Simulation summary

In2Ga2As3Sb [P3m1, trigonal], P = 2 GPa by GAM → cell volume per atom 28.4 Å3/atom
Y3PdAg2 [P4/mmm, tetragonal] by PET-OMat-S (machine-learned potential) → bulk modulus 69 GPa
BaMgAu2 [R-3m] by HSE06 → bulk modulus 43 GPa
MnP-type ZrTe [Pnma] by r2SCAN → lattice constant a 7.426 Å, b lattice parameter 3.816 Å, unit cell dimension c 6.997 Å, crystal density 7.332 g/cc, mean distance to the closest neighbouring atom 2.883 Å, mean Te–neighbor distance (6 nearest neighbors) 2.978 Å [lab value: a = 7.391, b = 3.772, c = 6.943 Å (293 K, diffraction, on the paper's own axes)]
Ba4SiGeO8 [Pmn21], at 4 GPa by rigid-ion Morse (force field) → cell volume per atom 16.1 Å3/atom
Bi3S3O2 [I4/mmm, tetragonal] by HSE06+D3(BJ) → cell volume per atom 19.8 Å3/atom [lab value: volume 20.31 Å³/atom (diffraction)]
Co4SbAs3S4 [P1] by LDA → cell volume per atom 14.2 Å3/atom
Zr6N [P-31m] by SCAN → cell volume per atom 20.6 Å3/atom
Hf2PdAg [Fm-3m, cubic] by r2SCAN → DOS near E_F (about ±0.2 eV) 1.062 states/eV per atom, average v_F 3.869 10⁵ m/s
PbSn4SeTe4 [I4mm] by HSE06 → electron effective mass 0.23 mₑ
Hf4RuAl [I422, tetragonal] by mBEEF → cell volume per atom 19.0 Å3/atom
Zr2W3N5 [P-6m2, hexagonal], same cell size and shape as Ti2W3N5 by PBEsol → DOS near E_F (about ±0.2 eV) 0.282 states/eV per atom
gamma-Mg2GeO4, ε_biax = +2% in the (001) plane by PBEsol → cell volume per atom 10.3 Å3/atom [lab value: unstrained Mg2GeO4 (Fd-3m): volume 10.01 Å³/atom (diffraction)]
CdN6 [C2, monoclinic], -1.2% strain applied along the [100] axis by DD-r²SCANH → calculated lowest direct bandgap 4.942 eV
HfAg5 [P4/mmm, tetragonal], (001) plane strained biaxially by +2%, remaining dimensions unchanged by optB88-vdW → DOS near E_F (about ±0.2 eV) 0.589 states/eV per atom, strain-induced change in total energy 9.037 meV per atom, ⟨σ_∥⟩ (tension positive) 3.503 GPa
Cs2AgBiCl6 double perovskite [Fm-3m], -1.6% biaxial strain in the (001) plane by r2SCAN → strain-induced change in total energy 2.745 meV per atom, ⟨σ_∥⟩ (tension positive) -0.921 GPa
Rb2NaIrCl6 [I4/m, tetragonal] by r2SCAN → elastic modulus C33 40.82 GPa, elastic modulus C44 4.78 GPa, Poisson's ratio (Voigt–Reuss–Hill average) 0.345, longitudinal acoustic velocity (polycrystalline average) 3.158 km/s, shear sound speed (polycrystalline) 1.535 km/s, Debye temperature derived from elastic moduli 173.1 K
Ca2MgSbAs [Cmc21] by r2SCAN → directionally averaged hole effective mass (harmonic mean) 0.297 mₑ
SrGa2S2Se2 [Cccm] by PET-OMat-S (machine-learned potential) → E_f -1.11 eV per atom
A15 Nb3Si, +1% strain applied along the [110] axis by PET-MAD-S 1.6 (machine-learned potential) → cell volume per atom 16.8 Å3/atom [lab value: unstrained Nb3Si (Pm-3m): volume 18.79 Å³/atom (diffraction)]
HgPbSe2 [P-4m2, tetragonal], (110) plane strained biaxially by +3%, remaining dimensions unchanged by mBEEF → strain-induced change in total energy 13.91 meV per atom, ⟨σ_∥⟩ (tension positive) 2.118 GPa
La3AuAl3Si2 [P-62m, hexagonal] by r2SCAN → DOS near E_F (about ±0.2 eV) 0.460 states/eV per atom
Ta3Pb [P4/mmm, tetragonal] by HISS → calculated bandgap 0.00 eV [lab value: Ta3Pb (Pm-3n): band gap 0 eV (a metal, no gap)]
Ni3In [P63/mmc, hexagonal], -2.4% strain applied along the [1-100] axis by HSE06 (remark: doubtful: the cell isn't fully relaxed) → calculated bandgap 0.00 eV [lab value: unstrained Ni3In (P63/mmc): band gap 0 eV (a metal, no gap)]